Lu2Cu2O5 (Pna21): theory against experiment

Volume: calculated: r2SCAN+U+rVV10 12.33 Å³/atom; r2SCAN 12.47 Å³/atom; HSE06 12.6 Å³/atom; r2SCAN+U 12.48 Å³/atom | experiment: 12.50 Å³/atom (diffraction)